Calculated properties

crystal & symmetry & system & method & remark & result & measured \\
\hline
Sc3CoAg2 (010) & Cmmm, no. 65 & 20.5 Å thick film & HSE06 & - & density of electronic states g(E) within roughly 0.2 eV on either side of the Fermi level 0.596 states/eV per atom & - \\
MgCo2O3 & Immm, no. 71 & - & LDA & not the ground state & total magnetic moment per atom 0.98 μB per atom & - \\
CoSb2-type IrN2 & - & S replacing N (S_N) (site 1 of 2), 1/32 substitution & r2SCAN+D3(BJ) & - & substitution energy E_sub 0.53 eV & - \\
In3AlAs2Sb2 & Amm2, no. 38 & Ge replacing In (Ge_In) (site 2 of 2), 1/12 substitution & PBEsol & doubtful & substitution energy E_sub 0.75 eV & - \\
TiTa2Ru4Al & - & film, in (110) orientation,, ~9 Å thick, outermost Al replaced by Ag & SOGGA & - & density of electronic states g(E) within roughly 0.2 eV on either side of the Fermi level 0.649 states/eV per atom & - \\
BaYLiSe3 & P21/m, no. 11 & - & HSE06 & - & computed E_gap 2.27 eV & - \\
Pb6S2TeSe3 & Cm, no. 8 & - & PBEsol & - & ΔEf -0.51 eV atom⁻¹ & - \\
Ta4Co5 & - & film, in (100) orientation,, t_film ≈ 12 Å, surface ∥ parent {110}_cubic & v2-sregTM & - & vacuum work function 4.08 eV & - \\
CsAlCl4 & Pnma & (100) surface, 17.5 Å film & PBEsol & - & valence band maximum below the vacuum level 6.94 eV & - \\
half-Heusler NiMnSb & F-43m, no. 216 & - & LDA & - & cell volume per atom 16.0 Å³ per atom & volume 17.16 Å³/atom (diffraction) \\
BeCd2SeTe2 & I-4m2 & (100) surface, 6.4 Å film & rev-vdW-DF2 & - & EA 4.00 eV & - \\
Nb3IrPt2 & P4/mmm, no. 123 & - & BLYP & - & computed E_gap 0.00 eV & - \\
CrB-type YSi & Cmcm & - & r2SCAN & - & density of electronic states g(E) within roughly 0.4 eV on either side of the Fermi level 0.495 states/eV per atom & - \\
K2AgVS4 & C2/c, no. 15 & neutral K on the Ag site (K_Ag), 32-atom cell, chemical potentials of the pure elements & HSE06 & - & defect formation enthalpy ΔHf -0.99 eV & - \\
Mn3Si & Fm-3m & - & PBEsol+DMFT & - & largest lasting magnetic moment of any d shell in the paramagnetic regime 2.247 Bohr magnetons; highest instantaneous on-site magnetic moment of the d electrons 2.713 Bohr magnetons & - \\
Mo6PtGa & Pm-3, no. 200 & neutral Mo vacancy (V_Mo), periodic cell with 32 atoms & MS-PBEl & - & density of electronic states g(E) within roughly 0.4 eV on either side of the Fermi level 0.744 states/eV per atom & - \\
CaPd2Sn & - & film, in (001) orientation,, ~11 Å thick, indexed on the ordered crystal's axes, outermost Ca replaced by Cd & PBEsol & - & computed E_gap 0.00 eV & - \\
BaAg5Ga2 (010) & Immm, no. 71 & 3.8 Å thick film & PBEsol & - & E_surf 0.90 J/m^2 & - \\
LaAuAgGe2 (100) & I-4m2, no. 119 & 8.7 Å thick film & r2SCAN+SOC & - & density of electronic states g(E) within roughly 0.2 eV on either side of the Fermi level 0.463 states/eV per atom & - \\
Mo2C & P-31m, no. 162 & Co replacing Mo (Co_Mo), 1/18 substitution & HSE06 & - & density of electronic states g(E) within roughly 0.4 eV on either side of the Fermi level 0.466 states/eV per atom & - \\
Cu2PS4 & I-42m & Sb substituting for P, 1 in 8 & r2SCAN & - & substitution energy E_sub 1.05 eV & - \\
Cd4HgTe5 & Cm & neutral H interstitial, 30-atom cell, from the pure elements & HSE06 & doubtful: it includes the strain energy of another functional's geometry & defect formation enthalpy ΔHf 1.85 eV & - \\
Sr2Au2Al (100) & Fdd2, no. 43 & 10.8 Å thick film & r2SCAN & - & density of electronic states g(E) within roughly 0.2 eV on either side of the Fermi level 0.451 states/eV per atom & - \\
Nb2V2C3 & R3m & Mn substituting for Nb (6-fold site), 1 in 8 & r2SCAN & - & a-axis length 3.034 Å; unit-cell edge length c 28.88 Å; average distance from the dopant site to its 6 nearest neighbors 2.137 Å; change in average atomic volume -1.750 % & - \\